DFT (r2SCAN) predicts that Rh2RuAl4 (R3m) (+2% biaxial strain in the (0001) plane) has an ε_zz (z normal to the (0001) plane) of -0.921 %.

HSE12s predicts that the Mn-Ir-Co-Pb compound MnIrCoPb (F-43m, No. 216) (remark: without LO-TO splitting) has an ω_max(Γ) of 195 1/cm.

DFT (r2SCAN) gives C6H3I2NO3 (P-1, No. 2) (remark: doubtful: it includes the strain energy of another functional's geometry) a formation energy from the elements of -0.15 eV/atom.

DFT (r2SCAN) gives D022 VPt3 ([001] axis strained uniaxially by -3%) a density of states within about 0.2 eV of the Fermi energy of 0.816 states/eV per atom, a mean Fermi velocity ⟨v_F⟩ of 3.622 10⁵ m/s, a near-E_F spin polarization of 48.08 %, a largest atomic spin magnetic moment of 1.280 μB, an energy difference ΔE with respect to the unstrained lattice of 10.77 meV per atom and a tension-positive uniaxial stress of -7.300 GPa. Experiment gives unstrained VPt3 (phase not stated) an ordered moment of 1 μB (for V, 1.7 K, atomically ordered).

MACE-MPA-0 (machine-learned potential) predicts that the Ta-Co-Pt-Al compound TaCoPtAl5 (Pmm2, No. 25) has a bulk elastic modulus of 160 GPa.

DFT (PBEsol) gives V2MoCrN4 (P-6m2) (on the lattice of Ta2MoCrN4) a density of states within about 0.2 eV of the Fermi energy of 0.571 states/eV per atom.

hybrid DFT (HSE06) gives NaAlSiSe4 (I-4) a calculated direct band gap of 4.065 eV.

DFT (PBEsol) gives TmCd3 (Pm-3m) a formation energy from the elements of -0.23 eV/atom.

hybrid DFT (HSE06) gives Ge3PbC6 (R3m) (remark: doubtful: it includes the strain energy of another functional's geometry) a formation energy from the elements of 0.92 eV/atom.

MVS predicts that K2GeBr3Cl2I (Cm, No. 8) has a calculated band-gap energy of 1.68 eV.

DFT (PBEsol) gives 36H-SiC (P3m1) (+3% uniaxial strain along [0001]) a calculated band-gap energy of 1.62 eV. In the lab, unstrained SiC (4H, P63mc) shows a band gap of 3.2 eV (298 K).

DFT (r2SCAN) predicts that Hf4MgC2As (P-6m2, No. 187) ([0001] axis strained uniaxially by +0.8%) has an average lateral strain of -0.153 %.

PET-OMat-S+D3(BJ) (machine-learned potential) predicts that In3Al2PSb4 (Cm) (+1.5% shear strain between [010] and [001]) has an energy difference ΔE with respect to the unstrained lattice of 0.505 meV per atom and a shear stress τ of 0.343 GPa.

DD-RSH-CAM gives Mg2LaTaO6 (R-3) (+1% uniaxial strain along [11-20]) a calculated direct band gap of 7.085 eV.

evGW0@r2SCAN gives ordered Ga0.75Al0.25Se0.625S0.375 (P3m1, No. 156) (pressurized to 2 GPa) a calculated direct band gap of 2.812 eV.

PET-OMAD-S (machine-learned potential) gives the Ni-Pd-Cu-Sn compound Ni2PdCu6Sn3 (Imm2, No. 44) (pressurized to 20 GPa) a mean atomic volume of 12.2 A^3/atom.

DFT (LDA) gives the Mg-Zr-Co-In compound MgZrCoIn (F-43m, No. 216) a hole effective mass m_h* harmonically averaged over directions of 1.109 m_0, a shear modulus (VRH average) of 53.34 GPa, a Hill-averaged Young's modulus of 140.4 GPa, an elastic constant C11 of 171.5 GPa and an elastic constant C12 of 105.4 GPa.

GFN1-xTB (tight binding) gives the Rh-Ni compound Rh8Ni (I4/mmm, No. 139) a bulk elastic modulus of 173 GPa.

rev-vdW-DF2 predicts that CuNCO (P2_1/m, No. 11) ((001) plane strained biaxially by +1.5%, remaining dimensions unchanged) (remark: doubtful: it relaxed to a cell whose proportions differ from the given one's by over 8%) has a hole effective mass m_h* harmonically averaged over directions of 1.790 m_0, an energy difference ΔE with respect to the unstrained lattice of 0.201 meV per atom and a mean in-plane stress (negative in compression) of 0.476 GPa.

DFT (r2SCAN) predicts that YAlCu2O2Se2 (P4mm, No. 99) has a ρ_calc of 5.885 g/cm³, an average nearest-neighbor distance of 2.228 Å, a lattice parameter a of 3.711 Å, a lattice parameter c of 8.868 Å and a mean Al-site bond distance (CN = 4) of 1.907 Å.

r2SCAN+rVV10 predicts that MnGe2SeTe2 (I4/mmm, No. 139) (remark: not the ground state) has a calculated band-gap energy of 0.00 eV.

PET-OMAD-S (machine-learned potential) gives the Au-Zn-Cu compound Au12Zn3Cu (Im-3m, No. 229) (ε_biax = -1.2% in the (001) plane) a mean atomic volume of 15.9 A^3/atom.

HSE12s predicts that 3R-InAgO2 (strained +3.38% in shear between [1-100] and [11-20]) has a calculated band-gap energy of 1.81 eV. As measured, unstrained InAgO2 (R-3m) has an optical gap of 1.9 eV (optical onset).

DFT (r2SCAN) predicts that the Ir-Ag-Cu compound Ir3AgCu4 (Cm, No. 8) has a smallest first-neighbour distance of copper of 2.596 Å and a maximum distance from Cu to its first-shell neighbors of 2.786 Å.